According to GGA-PBEsol, In2AlNSb2 (P3m1) has a V/N of 26 Å^3/atom. At the PET-OMAD-S (machine-learned potential) level, HfSnO4 (Cmmm) (-3% biaxial strain in the (001) plane) shows a V/N of 12 Å^3/atom. At the r2SCAN+rVV10 level, Si3C (P63mc) shows a V/N of 15 Å^3/atom. According to EAM (force field), Mo2Co3Ni (P-6m2) has a V/N of 13 Å^3/atom. According to MACE-MPA-0 (machine-learned potential), A15 Nb3Sn (+2% uniaxial strain along [111]) has a V/N of 19 Å^3/atom. Experiment gives unstrained Nb3Sn (Pm-3n) a volume of 18.49 Å³/atom (diffraction). At the LDA level, TaNb2Se6H3 (Cm) shows a V/N of 16 Å^3/atom. At the LDA level, CaNb2O6 (C2/m) (+1% biaxial strain in the (001) plane) shows a V/N of 14 Å^3/atom. As measured, unstrained CaNb2O6 (Pbcn) has a volume of 12.41 Å³/atom (diffraction). According to r²SCAN, CsMgAgS2 (Cmme) (+3% biaxial strain in the (010) plane) has a V/N of 29 Å^3/atom. According to PET-MAD-S 1.6 (machine-learned potential), La2Y2PSbBi2 (P2/m) has a V/N of 32 Å^3/atom. At the MACE-MPA-0 (machine-learned potential) level, Na2InSbI5Br (P1) shows a V/N of 42 Å^3/atom. At the r2SCAN+SOC level, cubic pyrochlore Ca2Ta2O7 (-1.5% uniaxial strain along [111]) shows a V/N of 13 Å^3/atom. Experimentally, unstrained Ca2Ta2O7 (Fd-3m) has a volume of 12.67 Å³/atom (diffraction). According to r2SCAN+D4, NaICl2 (C2/c) has a V/N of 30 Å^3/atom. According to PET-MAD-S 1.6 (machine-learned potential), CsK2RbAu2P2 (Pm) (-2% biaxial strain in the (001) plane) has a V/N of 30 Å^3/atom. According to GAM, Ni3In2Se2 (R-3m) has a V/N of 18 Å^3/atom. According to r²SCAN, Tl2PbCl6 (P-3m1) has a V/N of 29 Å^3/atom. According to r²SCAN, AgZnGa6 (P4/mmm) has a V/N of 17 Å^3/atom. At the HSE03 level, Pb3Sn2Se4Te (R3m) shows a V/N of 30 Å^3/atom. According to rVV10, TiSnPt2Se8 (P2/m) has a V/N of 24 Å^3/atom. At the rMS-RPBEl level, TiGeO4 (Cmmm) (+1.5% uniaxial strain along [001]) shows a V/N of 10 Å^3/atom. According to r²SCAN, TaWCo6 (P4/mmm) has a V/N of 11 Å^3/atom. According to r²SCAN, L21 Co2MnSn has a V/N of 13 Å^3/atom. Experimentally, Co2MnSn (Fm-3m) has a volume of 13.57 Å³/atom (diffraction). At the AM05 level, TiCoIrSn (I-4m2) shows a V/N of 14 Å^3/atom. At the rVV10 level, Lu2S3 (Pnma) shows a V/N of 21 Å^3/atom. At the HSE06 level, In2Ga2AlAs5 (I-4m2) (-0.8% biaxial strain in the (001) plane) shows a V/N of 25 Å^3/atom.